DFT results

Compound & Symmetry & Case & Theory & Cell volume per atom [A^3/atom] & experimental value \\
\hline
CsTmCoS3 & Cmcm & - & DFT (PBE) & 27 & - \\
Ge3Sn4 & C2/m & at 2 GPa & DFT (PBE) & 25 & - \\
AlAs5In4 & Cm & +3% uniaxial strain along [010] & PET-OMAD-S (machine-learned potential) & 27 & - \\
Pb3C2Ge & P3m1 & +4.5% uniaxial strain along [0001] & DFT (PBEsol) & 23 & - \\
Ge6Si5C & P3m1 & - & DFT (PBEsol) & 20 & - \\
GeW & P-6m2 & - & DFT (PBEsol) & 16 & - \\
L11 CuNi & R-3m & +1.5% uniaxial strain along [0001] & DFT (PBEsol) & 11 & - \\
MgO4Zn3 & P3m1 & -1% biaxial strain in the (0001) plane & DFT (r2SCAN) & 12 & - \\
B2 AlNi & Pm-3m & - & PET-MAD-S 1.6 (machine-learned potential) & 12 & volume = 11.96 Å³/atom (diffraction) \\
Fe6CoNi5 & P4/mmm & +2% biaxial strain in the (001) plane & MEAM (force field) & 12 & - \\
AlAs & Pa-3 & - & LAK & 22 & AlAs (F-43m): volume = 22.67 Å³/atom (diffraction) \\
CrF6Rb2 & Fm-3m & +2% biaxial strain in the (001) plane & MACE-MPA-0 (machine-learned potential) & 21 & unstrained CrF6Rb2 (Fm-3m): volume = 17.20 Å³/atom (diffraction) \\
B12GdLa & Fm-3m & +2% uniaxial strain along [110] & MACE-MPA-0 (machine-learned potential) & 10 & - \\
AlLiLu4Se8 & F-43m & - & DFT (PBEsol) & 25 & - \\
Ge2SiSn & P3m1 & -3% uniaxial strain along [1-100] & GFN1-xTB (tight binding) & 25 & - \\
face-centered cubic Al & - & - & EAM (force field) & 16 & volume = 16.60 Å³/atom (diffraction) \\